Computed values

crystal	space group	case	functional	remark	result	experiment
W3S4Se2	-	atomically thin sheet, in-plane εxx = εyy = +2.4%	GFN1-xTB (tight binding)	-	electron effective mass m* 0.38 mₑ	-
monoclinic Zn5HgS4Se2	Cm	(001) biaxial strain, ε = +1%	PBE	-	orientationally averaged effective hole mass (harmonic average) 0.344 mₑ; strain-induced change in total energy 1.675 meV/atom; average of the two in-plane principal stresses (tension taken as positive) 1.190 GPa	-
tetragonal Ti2CN	P4/mmm	-	PBE	-	mean density of states in a window of roughly ±0.2 eV centred on EF 0.320 states/eV per atom; avg. Fermi velocity vF 5.903 10⁵ m/s	-
orthorhombic TiZrBa2O6	Pmm2	uniaxially strained by -0.75% along [001]	HSE06	-	computed band gap 3.9 eV	unstrained TiZrBa2O6 (alloy, Pm-3m): band gap = 3.3 eV (diffuse reflectance)
orthorhombic Al2MnTe4	Fmm2	(001) biaxial strain, ε = -2.4%	AM05+U	-	maximum site-projected spin moment 4.485 Bohr magnetons	-
monoclinic Pd2Se3S	P21	(001) biaxial strain, ε = +2%	rev-vdW-DF2	-	volume per atom 21 Å3/atom	-
cubic InTe	Fm-3m	pressurized to 2 GPa	PBEsol	-	volume per atom 28 Å3/atom	InTe (Fm-3m) at ambient pressure: volume = 29.22 Å³/atom (diffraction)
cubic InAuK2Cl6	Fm-3m	-	PBEsol	-	ΔHf -1.2 eV/atom	-
Sc2Te3	-	atomically thin sheet, uniaxial strain of -2% parallel to the shortest primitive vector	HSE06	-	computed band gap 1.1 eV	-
tetragonal Ni	I4/mmm	-	PET-OMat-S (machine-learned potential)	-	polycrystalline shear modulus in the Voigt-Reuss-Hill approximation 93.34 GPa; Young's modulus E in the Hill approximation 243.4 GPa; Voigt-Reuss-Hill Poisson ratio ν_VRH 0.304; aggregate compressional wave velocity VP 6.051 km s⁻¹; transverse acoustic velocity vT in polycrystalline form 3.211 km s⁻¹; ΘD (elastic) 483.8 K	Ni (Fm-3m): Young's modulus = 207 GPa (bulk), Poisson's ratio = 0.306 (isotropic, unmagnetised), transverse speed of sound = 3000 m/s (298 K), Debye temperature = 390 K (295 K); Ni (fcc, Fm-3m): shear modulus = 75.8 GPa; Ni (phase not stated): longitudinal speed of sound = 6.04 km/s (bulk (plate) velocity)
monoclinic AlGa3As3Sb	Cm	uniaxially strained by +0.8% along [001]	PBEsol	-	volume per atom 24 Å3/atom	-
tetragonal Pd2SrAs2	I4/mmm	-	revTPSS	-	mean density of states in a window of roughly ±0.2 eV centred on EF 0.380 states/eV per atom	-
Sn4Se5S3	Cm	+3% uniaxial strain along [001]	PBE+D3(BJ)	doubtful	static dielectric constant κ 18	-
SnGeSi2O8	P1	-2.4% biaxial strain in the (001) plane	PBEsol	-	computed minimum direct energy gap 3.122 eV	-
orthorhombic SnInAgO4	Pmc21	-	MACE-MPA-0 (machine-learned potential)	-	ΔHf -1.3 eV/atom	-
trigonal NbBGe2	P3m1	-	r2SCAN	-	lowest zone-centre optic mode frequency (negative when imaginary) 133.0 1/cm	-
orthorhombic SiC	Pmma	-	GFN1-xTB (tight binding)	doubtful: it relaxed to a cell whose proportions differ from the given one's by over 8%	volume per atom 12 Å3/atom	SiC (R3m): volume = 10.34 Å³/atom (diffraction)
MoSTe	-	atomically thin sheet, in-plane εxx = εyy = +1.5%	PBEsol	-	lowest zone-centre optic mode frequency (negative when imaginary) 161.6 1/cm	-
double perovskite NbNdBa2O6	-	-	PET-OMat-S (machine-learned potential)	-	volume per atom 16 Å3/atom	volume = 15.69 Å³/atom (diffraction)
rhombohedral SbFeO3	R3c	antiferromagnetic order between adjacent (0001) planes	LDA	-	mass per unit volume 6.529 g/cm^3; mean nearest-neighbor separation 1.951 angstrom	-
tetragonal Ti2BaSb2S	P4/mmm	uniaxially strained by +1.6% along [001]	PBEsol	-	volume per atom 24 Å3/atom	-
InGaAsP	Cm	-	SCAN	-	computed minimum direct energy gap 0.419 eV	-
SnCdSTe	R3m	-	PBE	-	computed band gap 0.0 eV	-
rhombohedral Pb4Sn5Si	R3m	-	SevenNet-l3i5 (machine-learned potential)	doubtful: it relaxed to a cell whose proportions differ from the given one's by over 8%	ΔHf 0.1 eV/atom	-